At the r²SCAN level, the fcc Ni(111) surface (6.1 Å thick film) (remark: doubtful) shows a work function φ of 4.83 eV. In experiments on the (111) surface of Ni (Fm-3m), the work function is 5.35 eV (fcc, (111) face).
According to PBE, a neutral nitrogen vacancy defect (Vac_N) (site 4 of 6) in In₅AlN₆ (P3m1) (36-atom supercell) has a largest atomic shift in the host crystal of 0.192 angstrom.
At the LDA level, the (010) surface of HfZrO4 (Pc) (5.0 Å film) shows an electron affinity of 3.94 eV.
According to PBEsol, a two-dimensional crystal of BiSbI₂Br₄ has an IP of 6.50 eV.
At the PBEsol level, aluminum incorporated on the tin sublattice (Al_Sn) in ordered Sn₀.₂₅Si₀.₂₅Ge₀.₅ (P3m1) (sublattice concentration 1/9) shows a unit-cell edge length a of 4.093 angstrom, a unit-cell parameter c of 6.797 angstrom, a mean distance between the dopant and its 4 nearest neighbours of 2.453 angstrom and an atomic volume change ΔΩ/Ω0 of -1.096 %.
According to PBE, ordered Sc₀.₇₅In₀.₂₅N (R3̄m) (remark: doubtful) has an electron effective mass of 0.44 m_0.
According to PET-MAD-S 1.6 (machine-learned potential), MgPd3N3F3 (Pm) has a mean atomic volume of 13.0 Å³/atom.
At the r²SCAN level, the (110) surface of CoCu2 (I4/mmm) (3.5 Å film) shows a density of states within about 0.2 eV of the Fermi energy of 0.580 states/eV per atom, a spin polarization near EF of -47.44 % and a largest atomic spin magnetic moment of 1.982 Bohr magnetons.